r2SCAN+rVV10 predicts that CdI2-type CoBr$_{2}$ (remark: without LO-TO splitting) has a highest Γ-point phonon frequency of 196 cm-1. PBE predicts that TaRu (space group Pm-3m) (lattice parameters set to ZrRu values) (remark: without LO-TO splitting) has a highest Γ-point phonon frequency of 90 cm-1. As measured, In0.5Ga0.5P (alloy, F-43m) has a highest zone-centre phonon of 372 cm⁻¹ (infrared transmission). GFN1-xTB (tight binding) gives ordered In$_{0.5}$Ga$_{0.5}$P (space group P3m1) (remark: without LO-TO splitting) a highest Γ-point phonon frequency of 341 cm-1. PET-OMAD-S (machine-learned potential) gives AgCuAl$_{2}$ (space group P2/m) (biaxially strained by +2.4% in the (001) plane) (remark: without LO-TO splitting) a highest Γ-point phonon frequency of 361 cm-1. PET-MAD-S 1.6 (machine-learned potential) gives WNbO4 (space group Cmmm) (remark: without LO-TO splitting) a highest Γ-point phonon frequency of 715 cm-1. PET-OMat-S (machine-learned potential) predicts that NaNi$_{4}$Sb$_{12}$ (space group Im-3) (remark: without LO-TO splitting) has a highest Γ-point phonon frequency of 200 cm-1. MACE-MPA-0 (machine-learned potential) predicts that Re$_{3}$Co$_{5}$ (space group Pmm2) (remark: without LO-TO splitting) has a highest Γ-point phonon frequency of 224 cm-1. PBE+D3(BJ) predicts that MoSnS$_{4}$ (space group P-6m2) (remark: without LO-TO splitting) has a highest Γ-point phonon frequency of 426 cm-1. r2SCAN gives VW$_{3}$ (space group Cmmm) (biaxially strained by +2.4% in the (010) plane) (remark: without LO-TO splitting) a highest Γ-point phonon frequency of 250 cm-1. PBE+D3 predicts that cubic K$_{3}$Sb (space group Fm-3m) (remark: without LO-TO splitting) has a highest Γ-point phonon frequency of 111 cm-1. PET-OMat-S (machine-learned potential) predicts that Zn$_{2}$Hg$_{2}$S$_{2}$TeSe (space group Pm) (remark: without LO-TO splitting) has a highest Γ-point phonon frequency of 281 cm-1. SevenNet-l3i5 (machine-learned potential) gives Ba3Zr2SnO9 (space group P-3m1) (remark: without LO-TO splitting) a highest Γ-point phonon frequency of 761 cm-1. As measured, unstrained C (diamond, Fd-3m) has a highest zone-centre phonon of 1332 cm⁻¹ (single crystal, T2g, Raman). CHGNet 0.3.0 (machine-learned potential) predicts that C (space group Fd-3m) (-1% biaxial strain in the (001) plane) (remark: without LO-TO splitting) has a highest Γ-point phonon frequency of 1034 cm-1. PET-MAD-S 1.6+D3(BJ) (machine-learned potential) predicts that Ta$_{3}$SeI$_{7}$ (space group P6$_{3}$mc) (remark: without LO-TO splitting) has a highest Γ-point phonon frequency of 279 cm-1. r2SCAN gives a two-dimensional (2D) nanosheet of BiSBr (isotropic in-plane strain of +1.5%) (remark: without LO-TO splitting) a highest Γ-point phonon frequency of 240 cm-1. PET-OMat-S (machine-learned potential) predicts that Ta2NbC3 (space group P-3m1) (remark: without LO-TO splitting) has a highest Γ-point phonon frequency of 622 cm-1.